DFT results

TASK predicts that SnB2O3F2 in P31m has a theoretical smallest direct gap of 6.386 eV.
DFT-PBEsol gives Ir4As4TeS3 in R3 a theoretical smallest direct gap of 1.522 eV.
DFT (LDA) gives Li4HF3 in Pm-3m (uniaxially strained by +0.75% along [111]) a theoretical smallest direct gap of 6.871 eV.
hybrid DFT (HSE06) gives ZrO2 in Pbcn a theoretical smallest direct gap of 5.990 eV. As measured, ZrO2 (monoclinic, P21/c) has a smallest direct gap of 5.3 eV (electron energy loss spectroscopy).
hybrid DFT (HSE06) gives tetragonal tungsten bronze K3Li2Nb5O15 in P4/mbm (+1.5% (110) biaxial strain) a theoretical smallest direct gap of 3.508 eV, a hole mass (harmonic mean over directions) of 1.861 m_e, an energy relative to the unstrained cell of 6.876 meV/atom and a mean in-plane stress, positive in tension of 5.675 GPa. In the lab, unstrained K3Li2Nb5O15 (P4bm) shows a band gap of 3.2 eV (298 K).
hybrid DFT (HSE06) gives PbZrO3 in R-3 (remark: doubtful: it relaxed to a cell whose proportions differ from the given one's by over 8%) a theoretical smallest direct gap of 4.894 eV.
hybrid DFT (HSE06) gives Ag3POS3 in Cm (in the Ag3POSe3 lattice) a theoretical smallest direct gap of 2.880 eV.
DFT-PBEsol predicts that α-cristobalite GeO2 (ε = +2% along [100], all other strain components zero) has a theoretical smallest direct gap of 3.381 eV. Experimentally, unstrained GeO2 (rutile, P42/mnm) has a band gap of 4.6 eV (single crystal, spectroscopic ellipsometry).
DD-RSH-CAM predicts that CsBiS2 in R3m has a theoretical smallest direct gap of 2.421 eV. As measured, CsBiS2 (β, CsSbS2 type, P21/c) has a band gap of 1.43 eV.
TPSSh gives YSc4GaN6 in P3m1 (in the YSc4InN6 lattice) a theoretical smallest direct gap of 1.902 eV.
hybrid DFT (HSE06) predicts that Cu2Tl2SiGeSe8 in C2 (in the Cu2In2SiGeSe8 lattice) has a theoretical smallest direct gap of 1.243 eV.
HSE03 gives Ba4Zr3TiO12 in P4/mmm (at 4 GPa) a theoretical smallest direct gap of 3.169 eV.
hybrid DFT (HSE06) gives CaPb2S3 in I4/mmm a theoretical smallest direct gap of 1.628 eV.
hybrid DFT (HSE06) predicts that In2Al3As3Bi2 in Imm2 (in the In2Al3As3Sb2 lattice) has a theoretical smallest direct gap of 0.430 eV.
hybrid DFT (HSE06) predicts that LiLuCl4 in I41/a has a theoretical smallest direct gap of 6.307 eV.
B1WC predicts that Pb4ZnS5 in I4 (on the lattice of Pb4CdS5) has a theoretical smallest direct gap of 2.031 eV.